When GdAg₂ [I4/mmm] is calculated with LAK, the spin moment of gadolinium is 7.18 μ_B.

Measurements on GdB6 (Pm-3m) find an ordered moment of 6.9 μB (for Gd, by neutron diffraction). We ran PBE on GdB₆ (gadolinium hexaboride) [Pm3̄m] and found that its spin moment of gadolinium is 6.77 μ_B.

When GdIr₂ [Fd3̄m] is calculated with rVV10, the spin moment of gadolinium is 6.98 μ_B.

When GdCd₄O(BO₃)₃ [Cm] is calculated with r2SCAN+rVV10, the spin moment of gadolinium is 6.84 μ_B.

When cubic Laves phase GdRh₂ is calculated with PBE, the spin moment of gadolinium is 6.98 μ_B.

We ran PBE on orthorhombic gadolinium orthoferrite and found that its spin moment of gadolinium is 6.79 μ_B and its spin moment of iron is 3.54 μ_B.

When BaGd₂CuO₅ (Gd211) [Pnma] is calculated with revPBE+D3, the spin moment of gadolinium is 6.80 μ_B and the spin moment of copper is 0.54 μ_B.

When orthorhombic gadolinium scandate is calculated with revPBE+D3, the spin moment of gadolinium is 6.78 μ_B.

We ran rVV10 on GdAs (gadolinium arsenide) [Fm3̄m] and found that its spin moment of gadolinium is 6.94 μ_B.

When GdRh [Pm-3m] is calculated with vdW-DF3-opt2, the spin moment of gadolinium is 6.95 μ_B and the spin moment of rhodium is 0.07 μ_B.

We ran vdW-DF3-opt2 on GdPt2 [Fd-3m] and found that its spin moment of gadolinium is 6.93 μ_B.

When Ca₄GdO(BO₃)₃ (GdCOB) [Cm] is calculated with vdW-DF-cx, the spin moment of gadolinium is 6.78 μ_B.

We ran vdW-DF2 on CsGdCdSe₃ [Cmcm] and found that its spin moment of gadolinium is 6.87 μ_B.

When Ba₂GdInSe₅ [Cmc2₁] is calculated with PBE+D3, the spin moment of gadolinium is 6.89 μ_B.

As measured, GdNi (Cmcm) has an ordered moment of 0.12 μB (for Ni, roughly, spin and orbital parts together, opposite to the Gd moments, at 25 K, by x-ray magnetic circular dichroism, on a polycrystal). When GdNi [Cmcm] is calculated with optB88-vdW, the spin moment of gadolinium is 6.96 μ_B and the spin moment of nickel is 0.03 μ_B.

In the lab, GdAlO3 (Pnma) shows an ordered moment of 6.1 μB (for Gd, below 0.83 of the Néel temperature, neutron diffraction). We ran r2SCANh on gadolinium aluminate perovskite and found that its spin moment of gadolinium is 6.88 μ_B.

When GdSi [Pnma] is calculated with r2SCAN, the spin moment of gadolinium is 7.22 μ_B.

When Gd(NO3)(OH)2 [P21] is calculated with HSE06+D3, the spin moment of gadolinium is 6.89 μ_B.

When GdIn3 [Pm-3m] is calculated with vdW-DF-cx, the spin moment of gadolinium is 7.00 μ_B.

We ran vdW-DF3-opt2 on hexagonal Laves phase GdRu₂ and found that its spin moment of gadolinium is 6.97 μ_B and its spin moment of ruthenium is 0.13 μ_B.

We ran PBEsol on BaGd2ZnO5 [Pnma] and found that its spin moment of gadolinium is 6.78 μ_B.

We ran optB88-vdW on half-Heusler GdPdBi and found that its spin moment of gadolinium is 6.94 μ_B.

When GdMnO₃ (gadolinium manganite) [Pnma] is calculated with revPBE+D3, the spin moment of gadolinium is 6.77 μ_B and the spin moment of manganese is 3.25 μ_B.

We ran optB88-vdW on C15 GdAl₂ and found that its spin moment of gadolinium is 7.14 μ_B.

We ran RPBE on GdPd₃ [Pm3̄m] and found that its spin moment of gadolinium is 6.95 μ_B.

When CsGdZnTe₃ [Cmcm] is calculated with vdW-DF2, the spin moment of gadolinium is 6.88 μ_B.

When cubic Laves phase GdFe₂ is calculated with rev-vdW-DF2, the spin moment of gadolinium is 7.25 μ_B and the spin moment of iron is 1.90 μ_B.

In the lab, GdN (Fm-3m) shows an ordered moment of 7 μB (film, 79.4 nm, for Gd, SQUID saturation magnetisation). When B1 gadolinium nitride is calculated with RPBE, the spin moment of gadolinium is 6.87 μ_B.

When Ba₂GdInTe₅ [Cmc2₁] is calculated with r2SCAN0, the spin moment of gadolinium is 7.07 μ_B.

We ran PBE+D3 on GdPd [Cmcm] and found that its spin moment of gadolinium is 6.97 μ_B.

When LiGdF4 [I41/a] is calculated with PBE, the spin moment of gadolinium is 6.83 μ_B.

We ran HSE06+D3 on huntite-type gadolinium iron borate and found that its spin moment of gadolinium is 6.90 μ_B and its spin moment of iron is 4.06 μ_B.